First-principles data

## Dy2MoO6 (space group C2/c), temperature: 300
r2SCAN+U results
largest principal value of the r2SCAN+U BTE lattice thermal conductivity tensor at 300 K: 3.49 W m-1 K-1
κ_l,avg (300 K, isotopically pure, BTE, r²SCAN+U): 2.87 W m-1 K-1
four-phonon contribution to the total scattering rate of heat-carrying phonons at 300 K (BTE, r2SCAN+U): 5.4 %
phonon mean free path at 50% cumulative lattice thermal conductivity at 300 K (BTE, r2SCAN+U): 27.0 nm
BTE-calculated LTC along the a axis at 300 K using r2SCAN+U: 2.78 W m-1 K-1
lattice thermal conductivity along the b axis at 300 K (BTE, r2SCAN+U): 2.44 W m-1 K-1

## NaCuO2 (sodium cuprate(III)) (space group Cmcm), temperature: 300
r2SCAN+U results
largest principal value of the r2SCAN+U BTE lattice thermal conductivity tensor at 300 K: 30.64 W m-1 K-1
κ_l,avg (300 K, isotopically pure, BTE, r²SCAN+U): 13.15 W m-1 K-1
four-phonon contribution to the total scattering rate of heat-carrying phonons at 300 K (BTE, r2SCAN+U): 12.0 %
phonon mean free path at 50% cumulative lattice thermal conductivity at 300 K (BTE, r2SCAN+U): 15.8 nm
BTE-calculated LTC along the a axis at 300 K using r2SCAN+U: 30.64 W m-1 K-1
lattice thermal conductivity along the b axis at 300 K (BTE, r2SCAN+U): 4.34 W m-1 K-1

## delafossite CuGaO2 (space group R-3m), temperature: 300
r2SCAN+U results
largest principal value of the r2SCAN+U BTE lattice thermal conductivity tensor at 300 K: 36.27 W m-1 K-1
κ_l,avg (300 K, isotopically pure, BTE, r²SCAN+U): 27.53 W m-1 K-1
four-phonon contribution to the total scattering rate of heat-carrying phonons at 300 K (BTE, r2SCAN+U): 16.1 %
phonon mean free path at 50% cumulative lattice thermal conductivity at 300 K (BTE, r2SCAN+U): 84.5 nm
BTE-calculated LTC along the a axis at 300 K using r2SCAN+U: 22.48 W m-1 K-1
lattice thermal conductivity along the b axis at 300 K (BTE, r2SCAN+U): 22.48 W m-1 K-1

## BaCu2O4 (space group Cmmm), temperature: 300
r2SCAN+U results
largest principal value of the r2SCAN+U BTE lattice thermal conductivity tensor at 300 K: 25.20 W m-1 K-1
κ_l,avg (300 K, isotopically pure, BTE, r²SCAN+U): 11.90 W m-1 K-1
four-phonon contribution to the total scattering rate of heat-carrying phonons at 300 K (BTE, r2SCAN+U): 9.9 %
phonon mean free path at 50% cumulative lattice thermal conductivity at 300 K (BTE, r2SCAN+U): 13.4 nm
BTE-calculated LTC along the a axis at 300 K using r2SCAN+U: 25.20 W m-1 K-1
lattice thermal conductivity along the b axis at 300 K (BTE, r2SCAN+U): 4.29 W m-1 K-1

## Pt2TiO6 (space group P42/mnm), temperature: 300
r2SCAN+U results
largest principal value of the r2SCAN+U BTE lattice thermal conductivity tensor at 300 K: 36.55 W m-1 K-1
κ_l,avg (300 K, isotopically pure, BTE, r²SCAN+U): 30.35 W m-1 K-1
four-phonon contribution to the total scattering rate of heat-carrying phonons at 300 K (BTE, r2SCAN+U): 3.7 %
phonon mean free path at 50% cumulative lattice thermal conductivity at 300 K (BTE, r2SCAN+U): 86.9 nm
BTE-calculated LTC along the a axis at 300 K using r2SCAN+U: 26.74 W m-1 K-1
lattice thermal conductivity along the b axis at 300 K (BTE, r2SCAN+U): 26.74 W m-1 K-1

## Mg4VO5 (space group I4/m), temperature: 300
r2SCAN+U results
remark: without scattering by spins
largest principal value of the r2SCAN+U BTE lattice thermal conductivity tensor at 300 K: 33.86 W m-1 K-1
κ_l,avg (300 K, isotopically pure, BTE, r²SCAN+U): 35.00 W m-1 K-1
BTE-calculated LTC along the a axis at 300 K using r2SCAN+U: 32.99 W m-1 K-1
lattice thermal conductivity along the b axis at 300 K (BTE, r2SCAN+U): 32.99 W m-1 K-1
lattice thermal conductivity along the c axis at 300 K (BTE, r2SCAN+U): 33.86 W m-1 K-1

## BaWO4 (barium tungsten oxide) (space group P2_1/c), temperature: 300
r2SCAN+U results
largest principal value of the r2SCAN+U BTE lattice thermal conductivity tensor at 300 K: 1.50 W m-1 K-1
κ_l,avg (300 K, isotopically pure, BTE, r²SCAN+U): 1.16 W m-1 K-1
four-phonon contribution to the total scattering rate of heat-carrying phonons at 300 K (BTE, r2SCAN+U): 11.6 %
phonon mean free path at 50% cumulative lattice thermal conductivity at 300 K (BTE, r2SCAN+U): 8.0 nm
BTE-calculated LTC along the a axis at 300 K using r2SCAN+U: 0.73 W m-1 K-1
lattice thermal conductivity along the b axis at 300 K (BTE, r2SCAN+U): 1.50 W m-1 K-1
observed: BaWO4 (I41/a): thermal conductivity 2.324 W/(m K) (single crystal, in the basal plane, 323.15 K, laser flash diffusivity with measured specific heat and density)

## FeO (iron monoxide) (space group I-4m2), temperature: 300
r2SCAN+U results
remark: without scattering by spins
largest principal value of the r2SCAN+U BTE lattice thermal conductivity tensor at 300 K: 8.22 W m-1 K-1
κ_l,avg (300 K, isotopically pure, BTE, r²SCAN+U): 8.06 W m-1 K-1
BTE-calculated LTC along the a axis at 300 K using r2SCAN+U: 8.22 W m-1 K-1
lattice thermal conductivity along the b axis at 300 K (BTE, r2SCAN+U): 8.22 W m-1 K-1
lattice thermal conductivity along the c axis at 300 K (BTE, r2SCAN+U): 7.66 W m-1 K-1
observed: FeO (wustite, Fm-3m): thermal conductivity 10 W/(m K) (296 K)

## Lu2MoO6 (space group P2/c), temperature: 300
r2SCAN+U results
largest principal value of the r2SCAN+U BTE lattice thermal conductivity tensor at 300 K: 5.12 W m-1 K-1
κ_l,avg (300 K, isotopically pure, BTE, r²SCAN+U): 4.41 W m-1 K-1
four-phonon contribution to the total scattering rate of heat-carrying phonons at 300 K (BTE, r2SCAN+U): 5.0 %
phonon mean free path at 50% cumulative lattice thermal conductivity at 300 K (BTE, r2SCAN+U): 44.5 nm
BTE-calculated LTC along the a axis at 300 K using r2SCAN+U: 3.88 W m-1 K-1
lattice thermal conductivity along the b axis at 300 K (BTE, r2SCAN+U): 5.12 W m-1 K-1

## BaMoO4 (barium molybdate(VI)) (space group P2_1/c), temperature: 300, grain: 10
r2SCAN+U results
largest principal value of the r2SCAN+U BTE lattice thermal conductivity tensor at 300 K: 1.33 W m-1 K-1
κ_l,avg (300 K, isotopically pure, BTE, r²SCAN+U): 1.01 W m-1 K-1
four-phonon contribution to the total scattering rate of heat-carrying phonons at 300 K (BTE, r2SCAN+U): 23.3 %
phonon mean free path at 50% cumulative lattice thermal conductivity at 300 K (BTE, r2SCAN+U): 9.4 nm
BTE-calculated LTC along the a axis at 300 K using r2SCAN+U: 0.79 W m-1 K-1
lattice thermal conductivity along the b axis at 300 K (BTE, r2SCAN+U): 1.33 W m-1 K-1

## BaCu2O2 (space group I4_1/amd), temperature: 300
r2SCAN+U results
largest principal value of the r2SCAN+U BTE lattice thermal conductivity tensor at 300 K: 3.22 W m-1 K-1
κ_l,avg (300 K, isotopically pure, BTE, r²SCAN+U): 2.99 W m-1 K-1
four-phonon contribution to the total scattering rate of heat-carrying phonons at 300 K (BTE, r2SCAN+U): 14.4 %
phonon mean free path at 50% cumulative lattice thermal conductivity at 300 K (BTE, r2SCAN+U): 12.3 nm
BTE-calculated LTC along the a axis at 300 K using r2SCAN+U: 3.22 W m-1 K-1
lattice thermal conductivity along the b axis at 300 K (BTE, r2SCAN+U): 3.22 W m-1 K-1

## orthorhombic lutetium chromite, temperature: 300
r2SCAN+U results
remark: without scattering by spins
largest principal value of the r2SCAN+U BTE lattice thermal conductivity tensor at 300 K: 9.18 W m-1 K-1
κ_l,avg (300 K, isotopically pure, BTE, r²SCAN+U): 8.51 W m-1 K-1
BTE-calculated LTC along the a axis at 300 K using r2SCAN+U: 8.47 W m-1 K-1
lattice thermal conductivity along the b axis at 300 K (BTE, r2SCAN+U): 9.18 W m-1 K-1
lattice thermal conductivity along the c axis at 300 K (BTE, r2SCAN+U): 7.75 W m-1 K-1